Compound	Space group	System	measured	Method	Remark	Result
tetragonal HfRhPdZn	I-4m2	lattice fixed to that of HfRhNiZn	-	LDA	-	calculated band gap 0.00 eV
trigonal SnGeSiO6	P312	(0001) in-plane biaxial strain of -4.5%, no out-of-plane cell relaxation	-	r2SCAN	-	energy relative to the unstrained cell 87.92 meV/atom; mean in-plane stress, positive in tension -36.13 GPa
monoclinic K2CaMg2Te4	C2/m	-	-	HSE06	-	calculated band gap 2.77 eV
triclinic TeOF2	P1	-	-	AFQMC	-	cohesive energy 3.284 eV/atom
MoW2N6	C222	at 1.5 GPa	-	optB88-vdW	-	volume 20.7 Å³ per atom
tetragonal Sc3ZnGa2	P4/mmm	-	-	r2SCAN	-	volume 18.5 Å³ per atom
trigonal Sc3GeTe2	P-3m1	-	-	PET-OMAD-S (machine-learned potential)	-	formation energy -1.14 eV per atom
La2TaNb3Au4	C222	-	-	r2SCAN	-	volume 21.9 Å³ per atom
chalcopyrite AgAlSe2	I-42d	-	volume = 23.83 Å³/atom (diffraction)	PBEsol+D3(BJ)	-	volume 23.4 Å³ per atom
monoclinic CuAuAg4	C2/m	-	-	PET-MAD-S 1.6 (machine-learned potential)	-	bulk modulus 103 GPa
monoclinic CsK2RbAu2P2	Pm	ε_biax = -1% in the (001) plane	-	PET-MAD-S 1.6 (machine-learned potential)	without LO-TO splitting	highest zone-center phonon frequency 298 cm⁻¹
orthorhombic IrPtAl2	Cmmm	-	-	PBEsol	-	bulk modulus 225 GPa
rhombohedral KAsF6	R-3	+1.5% strain applied along the [0001] axis	unstrained KAsF6 (R-3): highest zone-centre phonon = 703 cm⁻¹ (powder, infrared absorption)	r2SCAN	without LO-TO splitting	highest zone-center phonon frequency 678 cm⁻¹
rhombohedral TiHfN2	R-3m	-	-	r2SCAN	-	resistivity times mean free path, ρλ (in the basal plane) 6.788 10⁻¹⁶ Ω m²; resistivity times mean free path, ρλ (along c) 8.596 10⁻¹⁶ Ω m²
cubic SrCd3O4	Pm-3m	-	-	LDA	-	density of states within about 0.2 eV of the Fermi level 0.140 states/eV per atom
CdHg3STe3	R3m	-	-	PET-MAD-S 1.6 (machine-learned potential)	-	formation energy -0.30 eV per atom
trigonal Ba2LaS3	P-3m1	lattice fixed to that of Ca2LaS3	-	r²SCAN+SOC	-	density of states within about 0.2 eV of the Fermi level 0.249 states/eV per atom
tetragonal LaCuAlSi2	I4mm	lattice fixed to that of LaPtAlSi2	-	LDA (VWN)	-	calculated band gap 0.00 eV
hexagonal RbScO2	P6_3/mmc	at 1.5 GPa	-	PET-OMAD-S (machine-learned potential)	without LO-TO splitting	highest zone-center phonon frequency 601 cm⁻¹
tetragonal AgNaCdSiS4	I-4	-	-	PBEsol	-	formation energy -0.68 eV per atom
tetragonal Zn4Hf4BiSb3	I4mm	-	-	r2SCAN	-	density of states within about 0.4 eV of the Fermi level 0.363 states/eV per atom; highest zone-centre vibration of the computed cell 185.9 cm⁻¹; energy of mixing from ZnHfBi and ZnHfSb in the P4/nmm structure 4.408 meV/atom
LiLa2RuO6	C2/m	-	LiLa2RuO6 (P21/c): volume = 12.20 Å³/atom (diffraction)	HSE06	not the ground state	volume 12.1 Å³ per atom
rhombohedral Ta2C	R-3m	lattice fixed to that of Hf2C	unstrained Ta2C (hexagonal L'3 type, P63/mmc): band gap = 0 eV (a metal, no gap)	LDA	-	calculated band gap 0.00 eV
tetragonal LuScCu4O8	I-4	-	-	r2SCAN	-	net magnetic moment 0.14 μB per atom
monoclinic Ca4Sn2Se5S	C2	-	-	r2SCAN	-	density 4.339 g/cm³; mean distance to the nearest neighbour 2.927 Å; lattice constant a 7.270 Å; lattice constant b 12.67 Å; lattice constant c 7.269 Å; β of the conventional cell 109.5 °
rhombohedral Sn2SeTe	R-3m	-	-	PBEsol	-	density 6.444 g/cm³; mean distance to the nearest neighbour 3.040 Å; lattice constant a 4.331 Å; lattice constant c 42.25 Å; mean distance from the Sn site to its 6 nearest neighbours 3.060 Å
triclinic K2Al2Se3S	P1	-	-	r2SCAN	doubtful: two programs disagree under PBEsol	hole mass (harmonic mean over directions) 1.997 m_e
tetragonal CaCuO2	P4/mmm	ε_biax = -0.8% in the (110) plane	unstrained CaCuO2 (P4/mmm): band gap = 1.5 eV	optB86b-vdW	-	calculated band gap 0.00 eV
Ge6SiC	P3m1	-1.5% biaxial strain in the (0001) plane	-	PBEsol	-	volume 19.2 Å³ per atom
tetragonal Y2PdAg	P4/mmm	ε_biax = +1% in the (110) plane	-	HSE06	-	volume 23.1 Å³ per atom
monoclinic W3Si2Ge4	C2	-	-	HSE06	-	formation energy 0.03 eV per atom
monoclinic BiAlTe3	P2_1/m	-	-	MVS	-	hole mass (harmonic mean over directions) 0.302 m_e